Simulation summary

crystal, space group, case, method, result, experiment
Li3Mg5PbBi3, R3m, -, r2SCAN, magnetic moment 0.00 μ_B/atom, -
Ti7Ni3, P63mc, -, r2SCAN, bulk elastic modulus 127 GPa, -
Al3Mn, "I4/mmm, #139", -, r2SCAN, maximum local moment m_max 2.91 Bohr magnetons; volume magnetization μ0M 0.00 T; unsigned degree of spin polarisation at EF 0.00 %; energy of the lowest non-ferromagnetic order relative to the ferromagnetic state -41 meV per magnetic atom, -
Zr4YN4, "I4/m, #87", temperature: 1600, "PET-MAD, by classical dynamics", mean linear thermal expansion coefficient from 300 to 1600 K by molecular dynamics with a universal interatomic potential 9.1 ×10⁻⁶ K⁻¹, -
GaCuSeS, "I212121, #24", -, r2SCAN+rVV10, shear modulus μ 35 GPa; elastic modulus 92 GPa, -
GaBiSe3, "P21/m, #11", -, G0W0 from HSE06, "min. Eg^dir (G0W0, HSE06 start) 1.35 eV; difference between the lowest direct and fundamental band gaps (E_dir − Eg) from G₀W₀ on top of HSE06 0.07 eV", -
MnZn3S4 (10-10), "P3m1, #156", -, r2SCAN, surface energy 0.52 J/m², -
MgNb2B6, P6/mmm, -, r2SCAN, cell volume per atom 9.4 Å3/atom, -
chalcopyrite silver indium ditelluride, -, -, G0W0 with spin-orbit coupling, calculated VBM–CBM gap 0.83 eV, band gap = 1.04 eV
rutile TaO2, P42/mnm, -, r2SCAN, calculated VBM–CBM gap 0.00 eV, "TaO2 (P42/mnm): band gap = 0.3 eV (film, spectroscopic ellipsometry)"
ordered MgTe0.25Se0.75 (120), "Pmn21, #31", -, r2SCAN+rVV10, surface energy 0.54 J/m², -
CrCl2F, C2/m, -, r2SCAN+rVV10, ρ 2.93 g/cm^3; E_compound − E_competing phases 62 meV per atom; crystal binding energy relative to isolated atoms 3.86 eV/atom, -
ZrSi2O6, "C2/c, #15", -, G0W0 from r2SCAN, calculated difference between the direct and fundamental G0W0 band gaps without excitonic effects 0.13 eV, -
CaV2O5, Pmmn, -, r2SCAN+U, shear modulus μ 49 GPa; elastic modulus 122 GPa, -
GaMn3C, "Pm-3m, #221", -, r2SCAN, shear modulus μ 70 GPa; elastic modulus 174 GPa, -
Be2CdSe3, "Fdd2, #43", -, HSE06, calculated VBM–CBM gap 3.39 eV, -